First-principles data

formula; symmetry; theory; V/N [Å³ per atom]; lab value
Al₃NiGe₃; P4/nmm; r²SCAN; 17.1; -
Ga₂BaGeTe₅; P1̄; r²SCAN; 36.0; -
TiTa3O8; Immm; r²SCAN; 11.5; -
Fe₆TaZr₂; R3̄m; r²SCAN; 14.5; -
RuCa₄O₆; R3̄c; r²SCAN; 12.7; -
Al₃BeMn₇CrB₈; Pmm2; r²SCAN; 9.3; -
Al₄RhLaSi₂; I4mm; r²SCAN; 18.3; -
V₂FeO₄; I4₁/amd; r²SCAN; 10.5; V2FeO4 (Fd-3m): volume = 10.79 Å³/atom (diffraction)
NiZn₂Mg₂O₅; R3̄m; HSE06; 9.4; -
SrGePN₃; Pnma; r²SCAN; 15.1; -
SnZnO; R3m; r²SCAN+rVV10; 16.6; -
RhAg₂SiSe₅; C2/m; HSE06+D3; 21.9; -